Ag2CdGeSe4 (space group I-4) | DFT (PBEsol) | GH: 14.69 GPa | Hill-averaged Young's modulus: 40.53 GPa | c11: 68.87 GPa | c12: 50.02 GPa | c13: 50.08 GPa | c33: 66.03 GPa
cubic HfZrMoIr (space group #216) | DFT (LDA) | average volume per atom: 17 Å3/atom
hexagonal Pd2AgZn6 (space group #189) | WC | N(E) within ~0.2 eV of EF: 0.283 states/eV per atom
tetragonal SrZn2SnSi (space group #107) | PET-OMat-S (machine-learned potential) (remark: without LO-TO splitting) | highest-frequency Γ mode without LO–TO splitting: 285 cm-1
rhombohedral BS | PBEsol on HSE06 bands+SOC (remark: doubtful) | hole mobility parallel to c at T = 300 K: 321.6 cm² V⁻¹ s⁻¹
orthorhombic ordered Cd0.6Hg0.4S0.8Te0.2 (space group #44) | HISS+SOC | calculated minimum direct band gap: 0.923 eV
tetragonal LaNb2Ru3 (space group #123), (100) biaxial strain, ε∥ = +2.4%, ε⊥ = 0 | DFT (r2SCAN) | lowest zone-center optical phonon frequency (negative if imaginary): 54.26 cm-1
trigonal RbMgBiBr6 (space group #149) | LAK | average volume per atom: 37 Å3/atom
rhombohedral TaSe2H (space group #160) | DFT (LDA) (remark: without LO-TO splitting) | highest-frequency Γ mode without LO–TO splitting: 1351 cm-1
tetragonal ordered Mg0.25Cd0.25Hg0.5Se (space group #121) | PBE0 | c33: 61.83 GPa | c44: 23.78 GPa | Poisson's ratio (Hill): 0.353 | longitudinal sound speed in the polycrystalline material: 3.410 km/s | S-wave velocity of the polycrystalline material: 1.626 km/s | θD from the mean sound velocity: 178.3 K
scheelite-type YVO4 (space group #88) | DFT (PBEsol) | lowest zone-center optical phonon frequency (negative if imaginary): 148.3 cm-1
TaAl3 (space group P63/mmc) | DFT (PBEsol) | average volume per atom: 16 Å3/atom; vs measured: TaAl3 (I4/mmm): volume = 15.75 Å³/atom (293 K, diffraction)